Computed values

Calculations on Pb2FeTaO6 (Fm-3m) with PBE+U yield a lattice constant a of 8.070 Å. With DFT-r2SCAN, we obtain for Sn2ZrTiO6 (Amm2) (+0.75% biaxial strain in the (001) plane) a lattice constant a of 7.898 Å, a lattice constant b of 5.859 Å, a lattice constant c of 5.997 Å, a density of 5.655 g/cm³, a mean distance to the nearest neighbour of 1.968 Å and a shortest distance from Sn to its first shell of neighbours of 2.156 Å. In the lab, Zr0.5Ti0.5O2 (orthorhombic, Pbcn) at ambient pressure shows a density of 5.15 g/cm³ (theoretical density from unit cell). Calculations on monoclinic ordered Zr$_{0.5}$Ti$_{0.5}$O$_{2}$ (P2$_{1}$/m) (at a pressure of 5 GPa) with DFT-PBE yield a lattice constant a of 5.277 Å, a lattice constant b of 3.381 Å, a lattice constant c of 7.414 Å, a density of 5.241 g/cm³, a mean distance to the nearest neighbour of 1.981 Å and a shortest distance from O to its first shell of neighbours of 1.946 Å. With DFT-PBEsol, we obtain for tetragonal Mn$_{6}$N$_{2}$PtRu (P4/mmm) (under biaxial strain of -1.5% in the (001) plane) (remark: doubtful) a lattice constant a of 3.726 Å, a lattice constant c of 7.657 Å, a density of 10.21 g/cm³, a mean distance to the nearest neighbour of 2.025 Å, a shortest distance from Mn to its first shell of neighbours of 1.871 Å and a longest distance from Mn to its first shell of neighbours of 1.934 Å. Calculations on monoclinic ordered TiSi$_{0.625}$Ge$_{0.375}$ (Cm) (at a pressure of 4 GPa) with DFT-PBE yield a lattice constant a of 9.852 Å, a lattice constant b of 7.776 Å, a lattice constant c of 6.581 Å, a density of 5.111 g/cm³, a mean distance to the nearest neighbour of 2.514 Å and a shortest distance from Ti to its first shell of neighbours of 2.489 Å. Calculations on Li3Co2NiO6 (C2/m) (+1.6% biaxial strain in the (001) plane) with DFT-PBEsol yield a lattice constant a of 12.68 Å, a lattice constant b of 2.853 Å, a lattice constant c of 5.581 Å, a density of 4.956 g/cm³, a mean distance to the nearest neighbour of 1.940 Å and a shortest distance from Li to its first shell of neighbours of 2.027 Å. Calculations on cubic Ba$_{4}$NbO$_{16}$V$_{6}$ (I-43m) with PBE+U yield a lattice constant a of 10.31 Å. With DFT-PBE, we obtain for orthorhombic CoK$_{2}$P$_{2}$ (Cmcm) a lattice constant a of 6.442 Å, a lattice constant b of 14.55 Å and a lattice constant c of 5.321 Å. Measurements on Mn2AlB2 (Cmmm) find a = 2.919, b = 11.06, c = 2.901 Å (orthorhombic Fe2AlB2-type MAB phase, ceramic, XRD Rietveld refinement, on the paper's own axes). Calculations on Mn2AlB2 MAB phase (Cmmm) with DFT-PBE yield a lattice constant a of 2.893 Å, a lattice constant b of 11.07 Å, a lattice constant c of 2.830 Å, a density of 5.807 g/cm³, a mean distance to the nearest neighbour of 2.007 Å and a shortest distance from B to its first shell of neighbours of 1.744 Å. With DFT-PBE, we obtain for rhombohedral BaCClHf (R3m) a lattice constant a of 3.570 Å, a lattice constant c of 22.71 Å, a density of 7.217 g/cm³ and a mean distance to the nearest neighbour of 2.548 Å. Calculations on monoclinic In$_{2}$Lu$_{3}$N$_{5}$ (C2/m) with DFT (LDA) yield a lattice constant a of 10.75 Å, a lattice constant b of 3.311 Å, a lattice constant c of 8.050 Å, a density of 10.94 g/cm³, a mean distance to the nearest neighbour of 2.304 Å and a β of the conventional cell of 119.1 °. Calculations on trigonal ordered HgS$_{0.5}$Se$_{0.5}$ (P3m1) (under biaxial strain of +2% in the (0001) plane) with DFT-PBEsol yield a lattice constant a of 4.337 Å, a lattice constant c of 6.841 Å, a density of 7.634 g/cm³, a mean distance to the nearest neighbour of 2.599 Å, a shortest distance from Se to its first shell of neighbours of 2.656 Å and a longest distance from Se to its first shell of neighbours of 2.684 Å. Calculations on InGa2AlP4 (Pm) (+2% uniaxial strain along [001]) with DFT-PBE yield a lattice constant a of 6.496 Å, a lattice constant b of 3.935 Å, a lattice constant c of 7.008 Å, a density of 3.755 g/cm³, a mean distance to the nearest neighbour of 2.409 Å and a shortest distance from Ga to its first shell of neighbours of 2.368 Å. Calculations on La2ZnTi3O10 (I-4m2) (at 4 GPa) with DFT-PBE yield a lattice constant a of 3.826 Å, a lattice constant c of 26.80 Å, a density of 5.475 g/cm³, a mean distance to the nearest neighbour of 1.976 Å, a shortest distance from La to its first shell of neighbours of 2.495 Å and a longest distance from La to its first shell of neighbours of 2.899 Å. Calculations on trigonal AgAuPd$_{6}$Sn$_{4}$ (P-3m1) (at a pressure of 3 GPa) with DFT-PBE yield a lattice constant a of 4.592 Å, a lattice constant c of 11.44 Å, a density of 11.27 g/cm³, a mean distance to the nearest neighbour of 2.741 Å, a shortest distance from Ag to its first shell of neighbours of 2.844 Å and a longest distance from Ag to its first shell of neighbours of 3.123 Å. Calculations on orthorhombic Co$_{4}$GaGe$_{3}$ (Pmc2$_{1}$) (at a pressure of 4.5 GPa) with DFT-PBE yield a lattice constant a of 3.774 Å, a lattice constant b of 11.07 Å, a lattice constant c of 4.944 Å, a density of 8.412 g/cm³, a mean distance to the nearest neighbour of 2.377 Å and a shortest distance from Ga to its first shell of neighbours of 2.382 Å. Calculations on tetragonal La$_{4}$Mn$_{2}$NiO$_{10}$ (I4/mmm) with PBE+U yield a lattice constant a of 3.946 Å and a lattice constant c of 28.38 Å. Calculations on monoclinic Al$_{6}$As$_{6}$GaP (Cm) with DFT-r2SCAN yield a lattice constant a of 13.24 Å, a lattice constant b of 3.994 Å, a lattice constant c of 11.97 Å, a density of 3.755 g/cm³, a mean distance to the nearest neighbour of 2.433 Å and a β of the conventional cell of 95.75 °. Calculations on ZrNb5CN5 (P3m1) (+2% uniaxial strain along [11-20]) with DFT-r2SCAN yield a lattice constant a of 3.022 Å, a lattice constant c of 16.61 Å, a density of 7.960 g/cm³, a mean distance to the nearest neighbour of 2.197 Å, a shortest distance from Nb to its first shell of neighbours of 2.155 Å and a longest distance from Nb to its first shell of neighbours of 2.298 Å. In the lab, Ca2NCl (R-3m) shows a = 3.666, c = 19.711 Å. With DFT-PBEsol, we obtain for Ca2NCl (R-3m) a lattice constant a of 3.614 Å, a lattice constant c of 19.58 Å, a density of 2.916 g/cm³, a mean distance to the nearest neighbour of 2.543 Å, a shortest distance from Cl to its first shell of neighbours of 2.921 Å and a longest distance from Cl to its first shell of neighbours of 2.921 Å. When unstrained Te (hexagonal A8, P3121) is measured, a = 4.456, c = 5.927 Å (293 K). When unstrained Te (hexagonal-rhombohedral, metallic, P3121) is measured, the density is 6.24 g/cm³. Calculations on trigonal Te (P3121) (+0.8% biaxial strain in the (0001) plane) with PBE+D3(BJ) yield a lattice constant a of 4.344 Å, a lattice constant c of 5.938 Å, a density of 6.549 g/cm³, a mean distance to the nearest neighbour of 2.913 Å, a shortest distance from Te to its first shell of neighbours of 2.913 Å and a longest distance from Te to its first shell of neighbours of 2.913 Å. Calculations on tetragonal ordered BaHf$_{0.5}$Zr$_{0.5}$O$_{3}$ (P4/mmm) with DFT-PBEsol yield a lattice constant a of 4.164 Å, a lattice constant c of 8.330 Å, a density of 7.363 g/cm³, a mean distance to the nearest neighbour of 2.249 Å, a shortest distance from Ba to its first shell of neighbours of 2.938 Å and a longest distance from Ba to its first shell of neighbours of 2.951 Å. Experiment gives InSe (phase not stated) a density of 5.55 g/cm³. With PBE+D3(BJ), we obtain for monoclinic indium(II) selenide (C2/m) a lattice constant a of 11.88 Å, a lattice constant b of 4.136 Å, a lattice constant c of 4.514 Å, a density of 6.210 g/cm³, a mean distance to the nearest neighbour of 2.687 Å and a β of the conventional cell of 110.8 °. Calculations on monoclinic AsB$_{6}$N$_{5}$ (Cm) (at a pressure of 4 GPa) with DFT-r2SCAN yield a lattice constant a of 10.04 Å, a lattice constant b of 2.676 Å, a lattice constant c of 6.498 Å, a density of 4.154 g/cm³, a mean distance to the nearest neighbour of 1.600 Å and a shortest distance from As to its first shell of neighbours of 1.853 Å.